Simulation summary

compound & symmetry & case & functional & remark & result & experiment \\
\hline
NbMnNi$_{2}$ & #139 & parallel spin configuration & DFT-r2SCAN & - & magnetic moment 0.69 μ_B/atom & - \\
MnSO4 & C2/c & - & SevenNet-0 (machine-learned potential) & not the ground state & volume per atom 14.3 A^3/atom & MnSO4 (Cmcm): volume = 12.09 Å³/atom (diffraction) \\
SnSi$_{5}$Ge$_{6}$ & #21 & - & PET-OMat-S (machine-learned potential) & - & lowest zone-centre optic mode frequency (negative when imaginary) 71.33 1/cm & - \\
molybdic anhydride & #63 & under uniaxial strain of +1% in the [100] direction & r2SCAN+rVV10 & - & volume per atom 12.3 A^3/atom & unstrained MoO3 (Pnma): volume = 12.69 Å³/atom (diffraction) \\